Calculated properties

crystal & space group & experiment & theory & atomic volume [Å^3/atom] \\
\hline
Be & P6_3/mmc & volume = 8.11 Å³/atom (diffraction) & DFT (LDA) & 8 \\
Ga1 N4 Sc3 & I4/mmm & - & DFT-PBE & 11 \\